In6Ga2Te3Se5 in Pm
functional: MACE-MPA-0+D3(BJ) (machine-learned potential)
volume: 30 Å³ per atom

rhombohedral TiSn2Se6 in R-3, no. 148
functional: vdW-DF2
volume: 29 Å³ per atom

CuPt-type InAlP2, (0001)-plane biaxial strain: -2.4%
functional: PET-MAD-S 1.6 (machine-learned potential)
volume: 22 Å³ per atom

rock-salt SnTe in Fm-3m
functional: DFT-PBEsol
volume: 31 Å³ per atom
measured: volume 31.55 Å³/atom (diffraction)